With LDA, we obtain for hexagonal MoSSe (space group P-6m2) (+1.5% biaxial (0001) strain at constant perpendicular cell length) (remark: without LO-TO splitting) a maximum zone-center phonon frequency (no LO-TO splitting) of 455 cm-1. When MoSSe (P3m1) is measured, the highest zone-centre phonon is 442 cm⁻¹ (film, 1 layer, 10 K, Raman). With PBEsol, we obtain for orthorhombic Co3Ga2Mn3N2 (space group Pmmm) an E_f of -0.4 eV/atom. With EAM (force field), we obtain for bcc silver a cell volume per atom of 18 Å³ per atom. When Ag (Fm-3m) is measured, the volume is 16.87 Å³/atom (diffraction). With PBEsol, we obtain for rhombohedral lithium gallate (space group R-3m) (with the lattice vectors of LiInO2) a lowest optical phonon frequency at Γ (imaginary shown as negative) of -95.66 cm-1, a ⟨ε∞⟩ of 4.173, an orientationally averaged refractive index in the long-wavelength limit of 2.043 and a refractive index difference ne − no of -0.263. In the lab, unstrained LiGaO2 (Pna21) shows an electronic permittivity of 3.05 (along a) and a refractive index of 1.7589 (single crystal, at 620 nm, middle principal value). With PBE+D3(BJ), we obtain for trigonal tellurium (space group P3121) (+1.6% equibiaxial strain in (0001)) a unit-cell parameter a of 4.379 Å, a lattice constant c of 5.902 Å, a mass density of 6.486 g cm⁻³, a mean nearest-neighbour distance of 2.909 Å, a shortest Te–neighbor distance in the first coordination shell of 2.909 Å and a longest center-to-vertex distance in the Te coordination polyhedron of 2.909 Å. As measured, unstrained Te (hexagonal, P3121) has a = 4.45, c = 5.92 Å. As measured, unstrained Te (hexagonal-rhombohedral, metallic, P3121) has a density of 6.24 g/cm³. With GW (G₀W₀@PBEsol), we obtain for CaF2 (space group P42/mnm) a computed energy gap of 10.3 eV. Measurements on CaF2 (fluorite, Fm-3m) find a band gap of 12.0 eV. Calculations on rhombohedral AgCu2Sn (space group R-3m) (under an applied pressure of 4.5 GPa) with r2SCAN yield a volumetric strain of -3.677 %. Calculations on trigonal CSi2 (space group P-3m1) (+1.5% uniaxial strain parallel to [11-20]) with GFN1-xTB (tight binding) yield a computed energy gap of 0.0 eV. Calculations on rhombohedral lithium niobate (space group R3m) with SevenNet-l3i5 (machine-learned potential) yield a cell volume per atom of 13 Å³ per atom. Experiment gives LiNbO3 (R3c) a volume of 10.63 Å³/atom (293 K, diffraction). With r2SCAN, we obtain for Rh2S3 (space group R-3c) (at 3 GPa) a lowest optical phonon frequency at Γ (imaginary shown as negative) of 162.3 cm-1. Calculations on berlinite (AlPO4) (space group P3121) (+0.8% biaxial strain in the (0001) plane) with PBE0@PBE yield a computed lowest direct bandgap of 8.435 eV. With rigid-ion Morse (force field), we obtain for orthorhombic O6Sr2TiZr (space group Amm2) (remark: doubtful) a lowest optical phonon frequency at Γ (imaginary shown as negative) of -78.97 cm-1. Calculations on trigonal AlGeHSr (space group P3m1) with PET-OMAD-S (machine-learned potential) yield an E_f of -0.5 eV/atom. Calculations on tetragonal Al3As2N (space group I-4m2) with r2SCAN yield a cell volume per atom of 18 Å³ per atom. With PW91, we obtain for trigonal Cu5Ni4Sn3 (space group P3m1) an electronic DOS in a window of about ±0.4 eV centered on the Fermi energy of 0.456 states/eV per atom. With PBE, we obtain for hexagonal HfN2V (space group P-6m2) an electronic DOS in a window of about ±0.2 eV centered on the Fermi energy of 0.463 states/eV per atom, an average Fermi velocity of 3.158 10⁵ m/s, a modulus of rigidity (Hill average) of 139.3 GPa, a Young's modulus (Voigt–Reuss–Hill average) of 356.5 GPa, a C11 of 468.3 GPa and a C12 of 166.1 GPa. Calculations on tausonite (strontium titanate) (-1.6% uniaxial strain parallel to [111]) with rigid-ion Morse (force field) (remark: without LO-TO splitting) yield a maximum zone-center phonon frequency (no LO-TO splitting) of 707 cm-1. Experimentally, unstrained SrTiO3 (cubic perovskite, Pm-3m) has a highest zone-centre phonon of 546 cm⁻¹ (earlier experimental reports). Calculations on 3C-silicon carbide with PBEsol yield a cell volume per atom of 10 Å³ per atom. Experiment gives it a volume of 10.35 Å³/atom (diffraction). With PBE0@PBE, we obtain for an isolated sheet of tungsten diselenide (with the lattice vectors of WS2) an EA of 3.0 eV. Calculations on Fe6MoO12 (space group P1) with PBE+U yield a net magnetic moment μ of 0.0 Bohr magnetons per atom. Calculations on trigonal In4S2SeTe (space group P3m1) with PBE+D3(BJ) (remark: doubtful: the gap is so narrow that the bands may be inverted) yield a reciprocal of the direction-averaged inverse hole effective mass of 0.447 m0. Calculations on monoclinic AlCu3In2O6 (space group C2/m) with PBEsol yield a cell volume per atom of 12 Å³ per atom. With r2SCAN, we obtain for trigonal Ga5InP6 (space group P3m1) ([1-100], [11-20] shear strain component = +3.6%) an effective mass of electrons of 0.19 m0. Calculations on tetragonal O4TiV (space group I-4m2) (+3.6% biaxial (001) strain at constant perpendicular cell length) with PBE yield a net magnetic moment μ of 0.2 Bohr magnetons per atom. With LDA, we obtain for monoclinic InN6Sc3Y2 (space group C2/m) a computed energy gap of 0.6 eV. Calculations on Sn5C3Ge2 (space group Imm2) with PET-OMat-S (machine-learned potential) yield a lowest optical phonon frequency at Γ (imaginary shown as negative) of 33.08 cm-1. Calculations on orthorhombic Fe2O5Sr2 (space group Ima2) (magnetic ordering: ferromagnetic) with PBE yield an electronic DOS in a window of about ±0.4 eV centered on the Fermi energy of 0.349 states/eV per atom, a spin polarisation near the Fermi level of -38.46 % and a largest local magnetic moment (spin contribution) of 3.864 μ_B. Experimentally, Fe2O5Sr2 (Pnma) has an ordered moment of 4.5 μB (for Fe, 77 K). Calculations on beta-GaSe (space group P63/mmc) with revPBE+D3(BJ) yield an E_f of -0.6 eV/atom. As measured, GaSe (P-6m2) has a formation enthalpy of -159 kJ/mol (298 K). Calculations on CoCuAl3 (space group I4mm) with revPBE yield an electronic DOS in a window of about ±0.2 eV centered on the Fermi energy of 0.384 states/eV per atom. Calculations on cubic scandium oxide (space group Ia-3) (with the lattice vectors of In2O3) with LDA yield an effective mass of electrons of 1.28 m0. With PET-OMAD-S (machine-learned potential), we obtain for delta′-niobium nitride (space group P63/mmc) an E_f of -1.2 eV/atom. Experimentally, NbN (phase not stated) has a formation enthalpy of -56.2 kcal/mol (298 K). With revTPSS, we obtain for TiCoNiSi3 (space group R3m) (+2% biaxial strain in the (0001) plane) an electronic DOS in a window of about ±0.2 eV centered on the Fermi energy of 0.466 states/eV per atom.